{"formula": "rock-salt ZrN", "sg": "Fm-3m", "case": "+3% uniaxial strain along [111], other dimensions held", "lab value": "ZrN (Fm-3m): plasma energy = 7.35 eV (film, 295 K, Drude-Lorentz fit to published optical spectra), plasma energy = 8.07 eV (film, 295 K, Drude-Lorentz fit to published optical spectra), plasma energy = 7.66 eV (film, 295 K, Drude-Lorentz fit to published optical spectra)", "xc": "r²SCAN", "density of states within about 0.2 eV of the Fermi energy [states/eV per atom]": 0.334, "⟨v_F⟩ [10⁵ m/s]": 9.924, "orientationally averaged unscreened plasma frequency [eV]": 8.538, "ab-plane unscreened plasma frequency [eV]": 8.553, "bare c-axis plasma frequency ω_p,c [eV]": 8.509, "(ρλ)_avg over directions [10⁻¹⁶ Ω m²]": 7.056}
{"formula": "Lu5Co4Cu", "sg": "P4/mmm", "xc": "HSE", "density of states within about 0.2 eV of the Fermi energy [states/eV per atom]": 0.522, "near-E_F spin polarization [%]": -5.00, "largest atomic spin magnetic moment [Bohr magnetons]": 1.612}
{"formula": "Ti3AlB", "sg": "Pm-3m", "xc": "LAK", "mean atomic volume [Å^3/atom]": 15.8}
{"formula": "TaMo5", "sg": "P2/m", "case": "-2% uniaxial strain along [100]", "xc": "r²SCAN", "frequency of the lowest Γ-point optical mode (negative values denote imaginary frequencies) [cm⁻¹]": 156.2}